monoclinic ZnAl₃P₂ in C2/m, no. 12; DFT-PBEsol; bulk modulus B0: 80 GPa
β-Sn in I41/amd, +1% uniaxial strain along [100]; DFT-PBEsol (remark: without LO-TO splitting); ω_max(Γ): 134 cm^-1; vs experiment: unstrained Sn (beta-Sn, body-centred tetragonal, I41/amd): highest zone-centre phonon 125.1 cm⁻¹ (300 K, Raman scattering)